First-principles data

SbSI (Pnma) by r2SCAN+D3(BJ) (remark: doubtful) => hole conductivity effective mass (directional harmonic mean) 0.606 m₀
lead zirconium titanium oxide Pb2ZrTiO6 (P4mm, tetragonal) by DFT (PBE) => static dielectric constant ε0 78.4 [measured: PbZr0.5Ti0.5O3 (tetragonal perovskite, mainly c-axis oriented, slight rhombohedral content, P4mm): static permittivity = 250 (film, along c, 300 K, LCR meter)]
InAl (R-3m) by r2SCAN meta-GGA (remark: doubtful) => ⟨vF⟩ 14.51 10⁵ m/s
Mo3Co (P4/mmm), on the lattice of Fe3Co by LDA (VWN) => net spin moment 0.20 μ_B/atom
Ba2H6CoO6 (P2_1/c, monoclinic) by HSE06 hybrid DFT => net spin moment 0.20 μ_B/atom
cubic BaSnO3 (Pm-3m, cubic) by DFT (PBE) => me* 0.12 m₀ [measured: BaSnO3 (cubic perovskite, Pm-3m): electron mass = 0.19 m_e (film, 1.6e+19 carriers per cm³, n-type doped)]
NbMoO5 (Amm2) by DFT (PBE) => V/N 13.8 Å³/atom
NbAsBr (P3m1, trigonal) by PBE+D3(BJ) => volumetric mass density 6.497 g/cm³, average nearest-neighbor distance 2.616 Å, cell length a 3.430 Å, lattice constant c 6.216 Å, mean As-site bond distance (CN = 3) 2.577 Å